First-principles data

At the MACE-MPA-0 (machine-learned potential) level, TaGaN2 (P3m1) shows a ΔHf of -0.47 eV per atom.
At the GGA-PBE level, AgRu3 (I4/mmm) shows a V/N of 14.7 Å³/atom.
According to GGA-PBE, Nb2CIn MAX phase has a theoretical energy gap of 0.00 eV. In experiments on Nb2CIn (P63/mmc), the band gap is 0 eV (a metal, no gap).
At the GGA-PBEsol level, Na2HgO2 (I4/mmm) (-4.5% biaxial strain in the (001) plane) shows a lattice parameter a of 3.255 Å, a lattice constant c of 13.49 Å, a D_calc of 6.473 g/cc, a mean distance to the closest neighbouring atom of 2.121 Å and an ε⊥ (normal to the (001) plane) of 1.384 %. In the lab, unstrained Na2HgO2 (I4/mmm) shows a = 3.413, c = 13.3 Å (diffraction).